Simulation summary

- GaMoO3 in R-3, transition: Néel: r²SCAN linear response, Monte Carlo antiferromagnetic ordering temperature T_N from linear-response exchange parameters 775 K
- layered perovskite K2NiF4: r²SCAN linear response, Monte Carlo antiferromagnetic ordering temperature T_N from linear-response exchange parameters 121 K [lab value: Néel temperature 97 K (tetragonal, three-dimensional ordering)]
- Co1 Se2 Zn1 in I-42d, transition: Néel: PBE+U linear response, Monte Carlo antiferromagnetic ordering temperature T_N from linear-response exchange parameters 150 K
- α-Fe2O3: r²SCAN linear response, Monte Carlo antiferromagnetic ordering temperature T_N from linear-response exchange parameters 1041 K [lab value: Néel temperature 948 K (hematite, natural)]
- SrLaFeO4 in P4/mmm: r²SCAN linear response, Monte Carlo antiferromagnetic ordering temperature T_N from linear-response exchange parameters 632 K [lab value: SrLaFeO4 (K2NiF4 type, I4/mmm): Néel temperature 380 K]
- Ag1 F6 Pd2 Rb1 in Pmn21, transition: Néel: r²SCAN linear response, Monte Carlo antiferromagnetic ordering temperature T_N from linear-response exchange parameters 592 K
- Au1 F6 Ru1 in P-1: r²SCAN linear response, Monte Carlo antiferromagnetic ordering temperature T_N from linear-response exchange parameters 127 K
- alpha-Sr2CrO4: r²SCAN linear response, Monte Carlo antiferromagnetic ordering temperature T_N from linear-response exchange parameters 82 K [lab value: Néel temperature 112 K (roughly, by magnetisation, on a polycrystal)]
- Co1 F6 Fe1 in P21/c, transition: Néel: r²SCAN+U linear response, Monte Carlo antiferromagnetic ordering temperature T_N from linear-response exchange parameters 377 K
- Ni3Se2S in Cmcm: r²SCAN linear response, Monte Carlo antiferromagnetic ordering temperature T_N from linear-response exchange parameters 622 K
- VReCl6 in R3, transition: Néel: r²SCAN linear response, Monte Carlo antiferromagnetic ordering temperature T_N from linear-response exchange parameters 219 K
- TiTeI in R3m: r²SCAN linear response, Monte Carlo antiferromagnetic ordering temperature T_N from linear-response exchange parameters 33 K